Calculated properties

According to PET-OMat-S (machine-learned potential), a (100)-oriented La4RuIr surface in Cmmm (14.1 Å thick film) has a surface energy γ of 0.55 J/m2.
According to r²SCAN+SOC, a (100)-oriented Sc5SbSe5 surface in C2/m (11.5 Å thick film) has a N(E) within ~0.2 eV of E_F of 0.505 states/eV per atom.
According to PET-OMAD-S (machine-learned potential), Ta4W3Mo4 in C2/m has a volume of 16.2 Å³/atom.
At the r²SCAN+SOC level, the neutral nitrogen interstitial (N_i) in Sc3Pt2Ag3 in P31m (24-atom host supercell, chemical potentials taken from the elemental phases) (remark: doubtful: it includes the strain energy of another functional's geometry) shows an energy of formation of -0.36 eV.
According to HSE06, the (100) surface of CdZnSe2 in Pmn21 (4.1 Å film) has a mean nearest-neighbour (NN) spacing of 2.436 Å, a distance between the top and bottom atomic planes of the slab of 2.606 Å and a minimum nearest-neighbour distance of 2.385 Å.
At the PBEsol level, a neutral copper vacancy defect (Vac_Cu) (site 1 of 3) in La4Cu3Bi8 in P-4m2 (30-atom host supercell, chemical potentials taken from the elemental phases) shows an energy of formation of -0.03 eV.
At the PBEsol level, a neutral aluminum vacancy defect (Vac_Al) (next to 3 N and 1 P) in In2Al2N3P in Pm (32-atom host supercell, chemical potentials taken from the elemental phases) shows an energy of formation of 2.95 eV.
According to optB88-vdW, a (100)-oriented YRh2Zn4 surface in P4_2/mnm (7.4 Å thick film) (remark: doubtful: it includes the strain energy of another functional's geometry) has a surface energy γ of 1.52 J/m2.
At the MS2 level, a 2D form of AsSeCl in P2_1/m (1-layer slab) shows an ionisation energy of 6.12 eV.
According to r2SCAN, a (010)-oriented MgBeSe2 surface in Cm (5.8 Å thick film) has an ionisation energy of 6.17 eV.
According to optB88-vdW, germanium substituting for gallium (Ge_Ga) in ZnGaNO in Pca2_1 (sublattice concentration 1/8) (remark: doubtful: it includes the strain energy of another functional's geometry) has a substitutional energy of 1.41 eV.
According to vdW-DF2, a neutral Tl-on-K antisite (site 1 of 2) in K2TlAsCl6 in R3 (30-atom cell, from the pure elements) (remark: doubtful: it includes the strain energy of another functional's geometry) has an energy of formation of 2.01 eV.
According to HSE06, zinc substituting for indium (Zn_In) (12-fold site) in NiIn4 in R-3m (sublattice concentration 1/28) has a N(E) within ~0.4 eV of E_F of 0.361 states/eV per atom.
According to r²SCAN+rVV10, Sn2Ge2SeSTe2 in Pm has a volume of 27.2 Å³/atom.
According to rVV10, a neutral tin-on-selenium antisite (Sn_Se) (site 3 of 4) in TiSn2TaSe8 in C2/m (24-atom host supercell) has a N(E) within ~0.4 eV of E_F of 0.461 states/eV per atom.
At the WC level, a (100)-oriented TaVO5 surface in P4/n (6.8 Å thick film) shows an ionisation energy of 7.52 eV.
At the r²SCAN+SOC level, tungsten substituting for niobium (W_Nb) in YNb2Al4 in I4/mmm (sublattice concentration 1/8) (remark: doubtful: it includes the strain energy of another functional's geometry) shows a substitutional energy of 0.49 eV.
According to r2SCAN, hafnium substituting for yttrium (Hf_Y) in Y3Ni6Al2 in Im-3m (sublattice concentration 1/12) has a substitutional energy of 0.01 eV.
According to r²SCAN+rVV10, tin substituting for indium (Sn_In) (site 2 of 2) in Y9In3N2 in P-3m1 (sublattice concentration 1/6) has a substitutional energy of -0.32 eV.
At the SevenNet-0 (machine-learned potential) level, a neutral hafnium-on-aluminum antisite (Hf_Al) in Ti2Al2Hf2C5 in R-3m (33-atom host supercell, chemical potentials taken from the elemental phases) shows an energy of formation of -0.08 eV.
According to HSE06, NbRh in P21/m has a N(E) within ~0.2 eV of E_F of 0.550 states/eV per atom and a Fermi-surface average of v_F of 5.964 10⁵ m/s.
At the HSE06 level, cadmium substituting for copper (Cd_Cu) in Ba3Sc2Cu2O5S2 in I4/mmm (sublattice concentration 1/4) (remark: doubtful: a hybrid seldom loses a moment, so this one has probably kept a false state from its start) shows a calculated widest band gap in the vicinity of the Fermi level of 2.306 eV, a calculated E_LUMO − E_HOMO of 0.000 eV, a net magnetic moment of the simulation cell (spin only) of 0.000 μB and a highest spin moment of any atom of 0.000 μB. Measurements on undoped Ba3Sc2Cu2O5S2 (I4/mmm) find a band gap of 3.27 eV (powder, diffuse reflectance).
According to r²SCAN+rVV10, a neutral Pt vacancy (site 1 of 4) in MnPt9Sn2 in P4/mmm (24-atom cell) has a N(E) within ~0.4 eV of E_F of 0.630 states/eV per atom, a spin polarization near the Fermi level of 14.92 %, a net magnetic moment of the simulation cell (spin only) of 9.81 μB and a highest spin moment of any atom of 4.229 μB.
At the WC level, HfWTi2O8 in P-4m2 shows an enthalpy of formation of -2.88 eV atom⁻¹.